Calculated properties

[DFT-PBE] rhombohedral ordered Ga₀.₅Al₀.₅ in R3̄m, +3% biaxial strain parallel to (101̄0), zero out-of-plane strain: average nearest-neighbor distance = 2.926 Å, shortest Ga nearest-neighbour distance = 2.926 Å, maximum distance from Ga to its first-shell neighbors = 3.063 Å
[HSEsol] calcite-type ScBO₃: calculated bandgap = 6.3 eV
[DFT-PBEsol] monoclinic Al₂Ga₂N₃P in Pm: calculated minimum vertical band gap = 0.275 eV
[DFT (r2SCAN)] HfMoN2 in P-6m2: V/N = 11 Å³/atom
[DFT (r2SCAN)] trigonal Pb₆SeS₂Te₃ in P31m: V/N = 39 Å³/atom
[GFN1-xTB (tight binding)] trigonal ordered WS₀.₂₅Se₁.₇₅ in P3m1, uniaxially strained by -2% along [112̄0] (remark: doubtful): reciprocal of the direction-averaged inverse hole effective mass = 0.988 mₑ
[r²SCAN+rVV10] tetragonal ordered SnSe₀.₅S₀.₅ in P4/mmm, in the Pb₂SeS lattice: calculated bandgap = 0.0 eV
[DFT-PBEsol] monoclinic TiSiC₂ in Pm (remark: doubtful: it includes the strain energy of another functional's geometry): formation energy per atom = -0.1 eV/atom
[PET-OMat-S (machine-learned potential)] monoclinic Ni₃PtGeSi₃ in Pm: lowest Γ-point phonon frequency excluding acoustic modes (imaginary reported as negative) = 105.2 cm-1
[SevenNet-0 (machine-learned potential)] alpha-LaC₂, under 4 GPa pressure: lowest Γ-point phonon frequency excluding acoustic modes (imaginary reported as negative) = 200.8 cm-1
[DFT (r2SCAN)] bcc Zr: V/N = 23 Å³/atom [measured: volume 23.72 Å³/atom (diffraction)]
[DFT-PBEsol] rhombohedral NbTaLi₂O₆ in R3, [0001] axis strained by +1.6%, remaining dimensions unchanged: calculated bandgap = 3.4 eV
[PBE0] monoclinic TiZr₂GeO₈ in Cm, +3% biaxial strain parallel to (100), zero out-of-plane strain: calculated bandgap = 5.3 eV
[MACE-MPA-0 (machine-learned potential)] rhombohedral Ni₃S₂ in R32, +3% biaxial strain parallel to (0001), zero out-of-plane strain: strain energy = 17.98 meV atom⁻¹, mean biaxial stress (tension positive) = 6.526 GPa
[DFT-PBEsol] orthorhombic Fe₂OSe in Cmmm: V/N = 13 Å³/atom
[DFT-PBEsol] orthorhombic V₂Ti₂Si₃Ge in Pmmm: density of states N(E) averaged over approximately EF ± 0.2 eV = 0.651 states/eV per atom